How well do first-principles methods describe BiS2 (C2/m)?

Band gap. Calculations give 1.98 eV with GLLB-SC, 1.39 eV with r2SCAN meta-GGA, 0.90 eV with DFT (PBEsol), 1.13 eV with DFT (PBE), 1.00 eV with PBE+D3(BJ), 1.68 eV with LAK, 1.59 eV with evGW0@r2SCAN, 1.05 eV with PBE+D3, 1.78 eV with HSE06+D3, 1.18 eV with SCAN, 1.69 eV with HSE06 hybrid DFT, 1.03 eV with vdW-DF3-opt1, 0.90 eV with DFT-LDA and 1.60 eV with GW (G₀W₀@r2SCAN). In the lab it is 1.1 eV (optical gap, at an unstated temperature, by UV-Vis-NIR spectroscopy).

Bulk modulus. Calculations give 38 GPa with r2SCAN+rVV10 and 35 GPa with r2SCAN+D4. Measurements give 35.5 GPa (monoclinic high-pressure phase, powder XRD in diamond anvil cell).